According to r²SCAN, Ba8AgAu2N (Cmmm) has a gold electric field gradient (Vzz) of 2.58 ×10²¹ V/m², a ηQ(Au) of 0.11, an Au quadrupolar coupling magnitude of 34.1 MHz and a highest zero-field quadrupole resonance frequency of the Au nuclei of 17.1 MHz. At the r²SCAN level, Sc2Al (P63/mmc, hexagonal) shows a Curie point temperature of 105 K. According to r2SCAN+SOC, Cs2VBr5 (I4mm) has a magnetocrystalline anisotropy K of 0.21 MJ/m³ and a MAE of 0.41 meV per magnetic atom. At the r²SCAN level, SrIrAlSi2 (I-4m2, tetragonal) shows a ηQ(Si) of 0.16. According to r2SCAN+SOC, FePd6Te (P4/mmm, tetragonal) has an orbital contribution to the Fe magnetic moment with spins oriented along the c axis of 0.046 μB and a m_orb(Fe) for M ∥ a of 0.059 μB. At the r²SCAN level, KPuO2(CO3) (P63/mmc, hexagonal) (at 300 kelvin) shows a v_median of heat carriers along the axis of smallest κ of 1.3 km s⁻¹ and a median lifetime of phonons carrying heat along the worst-conducting direction of 4.6 ps. At the HSE06 level, CaMn2AsO4 (C2, monoclinic) shows a largest sphere-integrated Mn moment magnitude of 4.09 μB. At the r2SCAN with HSE06 band edges level, AuGa2 on β-Ga2O3 (001) (remark: this method failed its lab check) shows an n-type barrier height of 1.00 eV. According to r2SCAN+U, CaSc2VO6 (P1) has a largest phonon band gap of 16 cm-1. According to r²SCAN, Sr3HfRuO7 (I4mm) has a Curie point temperature of 153 K. According to r²SCAN, amorphous Bi60Ba40 oxide (remark: a learned potential made the glass) has a static dielectric constant of 17.899. At the r2SCAN+SOC level, Ag8Te3Se (P1, triclinic) (remark: The undoped crystal's own electrons and holes change the coefficient by 10 μV/K or more up to 10¹⁹ per cm³ at 600 K and up to 10²⁰ at 900 K, and the second set's often at heavier doping and lower temperature too. Those values, of which some even have their sign reversed, hang on the gap, and on giving electrons and holes the same relaxation time. r2SCAN usually makes a gap too narrow. HSE06 gives these bands a gap of 0.56 eV) shows a 900 K undoped thermopower along the axis of third-highest σ of -22 uV/K. According to r2SCAN+rVV10, La6NiAs2 (P-62m) has a nickel electric field gradient (Vzz) of 4.43 ×10²¹ V/m², a ηQ(Ni) of 0.06, a Ni quadrupolar coupling magnitude of 17.4 MHz, a highest zero-field quadrupole resonance frequency of the Ni nuclei of 8.69 MHz, an arsenic electric field gradient (Vzz) of -2.24 ×10²¹ V/m² and a ηQ(As) of 0.33. According to r²SCAN, the 193Ir Mössbauer spectrum of Ir2CuZn (C2/m, monoclinic) has a QS(Ir) of 1.03 mm/s, an iridium electric field gradient (Vzz) of 6.67 ×10²¹ V/m² and a ηQ(Ir) of 0.05. At the r2SCAN+SOC level, conduction-band electrons in Ba5Bi2O10 (Cc, monoclinic) shows a 900 K Seebeck coefficient when doped to 1e+18 carriers per cubic centimeter of -590 uV/K, a 900 K Seebeck coefficient when doped to 1e+19 carriers per cubic centimeter of -393 uV/K, a 900 K Seebeck coefficient when doped to 1e+20 carriers per cubic centimeter of -202 uV/K and a 900 K Seebeck coefficient when doped to 1e+21 carriers per cubic centimeter of -42 uV/K. At the r2SCAN+rVV10 level, Cr(O2)F2 (C2/m, monoclinic) shows a V/N of 12.0 A^3/atom. In experiments on Cr(O2)F2 (P21/c), the volume is 12.49 Å³/atom (153 K, diffraction). According to r²SCAN, a neutral indium-site vacancy in ZrAl3-type Pd3In (in the indium-rich limit) (remark: ends as Pd on In's site, 5.0 Å from a vacancy of Pd) has a formation enthalpy of 3.23 eV. According to r²SCAN, Sr3Pt2Sn4 (C2/m, monoclinic) has a platinum electric field gradient (Vzz) of 38.6 ×10²¹ V/m² and a ηQ(Pt) of 0.25. At the r2SCAN+U shifted to the HSE06 gap level, CrP4O12 (P21, monoclinic) shows a refractive index at 589 nm of 1.11. According to HSE06, AuNb4P2S20 (C2/c, monoclinic) has a calculated minimum vertical gap between the valence and conduction bands of 0.32 eV. According to r²SCAN, SrCaSn2 (P4/mmm, tetragonal) has a VLT (10 nm film) of 46 %. According to r²SCAN, ScAs3O9 (Cc) has an rms displacement of O along the a axis at 298 K of 0.114 Å, an rms displacement u_rms of O along [010] at T = 298 K of 0.123 Å and a root mean square atomic displacement (O, ∥ c, 298 K) of 0.119 Å. According to r²SCAN, Sc4MnZn (P-1, triclinic) has a closest Sc–Mn contact distance of 2.83 Å. According to r2SCAN with HSE06 band edges, Fe on Ge's site in Ba2GeO4 (P21/c) (in the growth that favours it most) (remark: further charges may be stable) has a formation energy (charge 0, Fermi level at VBM) of 0.06 eV. At the r2SCAN with HSE06 band edges level, a gallium interstitial in Mg2GaPN4 (Pmn21, orthorhombic) (at the allowed chemical potentials that minimize its formation energy) shows a formation energy (charge +3, Fermi level at VBM) of -0.55 eV and a formation energy (charge +2, Fermi level at VBM) of 2.17 eV. According to r2SCAN with HSE06 band edges, an oxygen substitutional on nitrogen in YZn3N3 (P63/mmc, hexagonal) (4f site (1/3, 2/3, 0.08), chemical potentials fixed by the decomposition products) has a formation energy (charge +1, Fermi level at VBM) of -0.22 eV. According to r2SCAN+SOC, Co2ZnSi (Fm-3m) has a magnetocrystalline anisotropy K of -0.17 MJ/m³ and a MAE of -0.022 meV per magnetic atom. At the r2SCAN with HSE06 band edges level, a praseodymium substitutional on calcium in langasite-type Ca3Al3NbSi2O14 (at the allowed chemical potentials that minimize its formation energy) (remark: further charges may be stable) shows a formation energy (charge 0, Fermi level at VBM) of 0.58 eV. At the r²SCAN level, the 193Ir Mössbauer spectrum of Y3IrGe3 (C2/m) shows a QS(Ir) of 3.47 mm/s, an iridium electric field gradient (Vzz) of 22.0 ×10²¹ V/m² and a ηQ(Ir) of 0.36. At the r2SCAN with HSE06 band edges level, a cobalt substitutional on tellurium in Na2Te2O5 (C2/c, monoclinic) (8f site at (0.06, 0.5, 0.18)) (remark: further charges may be stable) shows a ZPL (e⁻ capture at q = 0) of 2.76 eV, a structural relaxation energy after a defect of charge 0 captures an electron of 1.29 eV, a mean phonon energy ħω for electron capture at q = 0 of 63 meV, an emission maximum assuming radiative electron capture by a center of charge 0 of 1.47 eV and an emission FWHM at 300 K for electron capture in charge state 0 of 0.73 eV. At the r²SCAN level, the 193Ir Mössbauer spectrum of LaYIr (C2/m, monoclinic) shows a QS(Ir) of 4.94 mm/s, an iridium electric field gradient (Vzz) of 32.0 ×10²¹ V/m² and a ηQ(Ir) of 0.06. At the r²SCAN level, RbC6O2Br4 (P212121, orthorhombic) shows a closest C–O contact distance of 1.25 Å, a smallest carbon–carbon separation d_min of 1.37 Å, a closest C–Br contact distance of 1.88 Å and a closest Rb–O contact distance of 2.86 Å.